Computed values

Compound  Space group  System  Method  Remark  Result  measured
β-H₂CdO₂  -  ultrathin sheet, thickness 1 layer  HSE06@PBE  -  CBM depth below vacuum 1.8 eV  -
PtPdZn2  Cmcm  (010) surface, 8.1 Å film  PET-OMAD-S (machine-learned potential)  -  surface energy per unit area 1.6 J/m²  -
WRh3  P63/mmc  -  PET-OMAD-S (machine-learned potential)  -  V/N 14 Å³ per atom  volume = 14.00 Å³/atom (diffraction)
AgSi₄ (100) surface  Fmmm, orthorhombic  4.9 Å thick film  MACE-MPA-0 (machine-learned potential)  -  surface energy per unit area 0.3 J/m²  -
MoVS₂Se₂  P6̄m2, hexagonal  neutral Mo-on-vanadium antisite defect (Mo(V)), 24-atom supercell  r2SCAN  -  net spin magnetization integrated over the cell 1.989 μB; highest spin moment of any atom 0.738 μB  -
CuPt-ordered InAlP₂ (112̄0) surface  R3m, rhombohedral  8.1 Å thick film  PBE  -  surface energy per unit area 0.7 J/m²  -
Sb₂SSeTe  R3m, rhombohedral  -  PBE+D3(BJ)  -  lattice parameter a 4.062 Å; c 28.26 Å; crystal density 5.947 g/cm³; mean NN distance 2.824 Å; average layer spacing d_avg 9.420 Å  -
NbWGe2Si2  C2/m  (100) surface, 12.2 Å film  r2SCAN  -  surface energy per unit area 1.7 J/m²  -
Sn3GeSe8  P-3m1  sheet, 2 layers  HSE03  -  calculated lowest direct band-gap energy E_dir 0.861 eV  -
HfZr (112̄0) surface  P6̄m2, hexagonal  6.3 Å thick film  PBE  doubtful  density of electronic states g(E) within roughly 0.2 eV on either side of the Fermi level 1.064 states/eV per atom  -
Ti2Mo2CN  Imm2  -  PBEsol  -  density of electronic states g(E) within roughly 0.2 eV on either side of the Fermi level 0.739 states/eV per atom  -
TiBiRu₂O₆  R3, rhombohedral  -  optB88-vdW  -  density of electronic states g(E) within roughly 0.4 eV on either side of the Fermi level 0.470 states/eV per atom  -
Ge₇C  P3m1, trigonal  P replacing Ge (PGe) (site 5 of 7), sublattice concentration 1/28  PBEsol  -  lattice parameter a 3.826 Å; c 12.64 Å; mean nearest-neighbor distance dNN of the dopant site 1.854 Å; change in cell volume per atom -0.495 %  -
Pt₃SSe₅  P31m, trigonal  ultrathin sheet, 3-layer slab  HSE06  doubtful  ionization potential 5.2 eV  -
TaMoN₂ (112̄0) surface  P3m1, trigonal  7.7 Å thick film  r2SCAN  doubtful: it includes the strain energy of another functional's geometry  surface energy per unit area 1.1 J/m²  -
CdGeN2  P3m1  (11-20) surface, 4.9 Å film  WC  -  ionization potential 5.3 eV  -
Y₄P₃S  Pm3̄m, cubic  -  LDA  -  density of electronic states g(E) within roughly 0.4 eV on either side of the Fermi level 0.196 states/eV per atom; mixing energy relative to YS and YP in the Fm3̄m structure -57.19 meV/atom  -
YCl  -  ultrathin sheet  LDA  -  density of electronic states g(E) within roughly 0.4 eV on either side of the Fermi level 1.081 states/eV per atom  -
Al₃NO₃  R3̄m, rhombohedral  neutral native N interstitial (Nᵢ), 28-atom supercell  RPBE  -  net spin magnetization integrated over the cell 1 μB; highest spin moment of any atom 0.452 μB  -
W₂MoSi₆  C222, orthorhombic  -  vdW-DF-C09  doubtful: it includes the strain energy of another functional's geometry  formation enthalpy -0.4 eV/atom  -
InGaS₂  -  ultrathin sheet  r2SCAN  -  lattice parameter a 3.729 Å; distance between the outermost atomic planes 4.892 Å  -
PtAgCuZn  Pmm2, orthorhombic  neutral Ag-on-Zn antisite defect (AgZn), 32-atom supercell  r2SCAN  -  density of electronic states g(E) within roughly 0.4 eV on either side of the Fermi level 0.295 states/eV per atom  -
tetragonal BaFe2As2  I4/mmm  -  r2SCAN  doubtful  density of electronic states g(E) within roughly 0.2 eV on either side of the Fermi level 0.615 states/eV per atom  -
alpha-Sr2VO4  I4/mmm  (001) surface, 6.3 Å film  r2SCAN  -  surface energy per unit area 0.7 J/m²  -
Ba₂ZrTaO₆  Fm3̄m, cubic  -  AM05  doubtful  density of electronic states g(E) within roughly 0.4 eV on either side of the Fermi level 0.172 states/eV per atom  -
SnSi₂  Imm2, orthorhombic  -  PET-MAD-S 1.6 (machine-learned potential)  -  formation enthalpy 0.1 eV/atom  -
h-ScN  P63/mmc  (11-20) surface, 5.5 Å film  PBEsol  -  mean NN distance 2.055 Å; z_max − z_min of the slab's atomic positions 3.595 Å; shortest interatomic distance d_min 2.031 Å  -
S  P3₁21, trigonal  substitutional Se (SeS), sublattice concentration 1/27  vdW-DF-cx  doubtful: it includes the strain energy of another functional's geometry  energy of substitution 0.2 eV  -
Si₅Ge₃  P4̄3m, cubic  -  RPBE  -  V/N 22 Å³ per atom  -
Co2MnWP2  Pmn21  -  MACE-MPA-0 (machine-learned potential)  -  bulk modulus B 171 GPa  -
HfVS₄  P2/m, monoclinic  -  SevenNet-l3i5 (machine-learned potential)  doubtful: it includes the strain energy of another functional's geometry  formation enthalpy -1.1 eV/atom  -
beta-tin-type InSb  I-4m2  (100) surface, 8.7 Å film  LDA  -  density of electronic states g(E) within roughly 0.2 eV on either side of the Fermi level 0.402 states/eV per atom  -